First-principles data

Crystal & Symmetry & measured & Functional & Result \\
\hline
Li2Te & F-43m & - & HSE06 with spin-orbit coupling & spin splitting at the conduction edge in HSE06 0.000 meV; band gap with spin-orbit coupling in HSE06 2.66 eV; spin splitting at the valence edge in HSE06 0.000 meV; Rashba coefficient of the conduction edge in HSE06 0.00 eV Å; excess of the least direct gap over the band gap with spin-orbit coupling in HSE06 1.05 eV; valley splitting of the valence edge in HSE06 0.000 meV \\
SbPoI & R3m & - & HSE06 with spin-orbit coupling & spin splitting at the conduction edge in HSE06 121 meV; band gap with spin-orbit coupling in HSE06 0.20 eV; share of the valence edge's spins on one axis in HSE06 50 %; spin splitting at the valence edge in HSE06 346 meV; Rashba coefficient of the valence edge in HSE06 4.14 eV Å; excess of the least direct gap over the band gap with spin-orbit coupling in HSE06 0.06 eV \\
AuSiP & R3m & - & HSE06 with spin-orbit coupling & spin splitting at the conduction edge in HSE06 91 meV \\
Li3N & P6/mmm & band gap = 2.18 eV (hexagonal alpha-Li3N, single crystal, optical measurement) & HSE06 with spin-orbit coupling & spin splitting at the conduction edge in HSE06 0.000 meV; band gap with spin-orbit coupling in HSE06 2.04 eV; spin splitting at the valence edge in HSE06 0.000 meV; Rashba coefficient of the conduction edge in HSE06 0.00 eV Å; Rashba coefficient of the valence edge in HSE06 0.00 eV Å; excess of the least direct gap over the band gap with spin-orbit coupling in HSE06 0.23 eV \\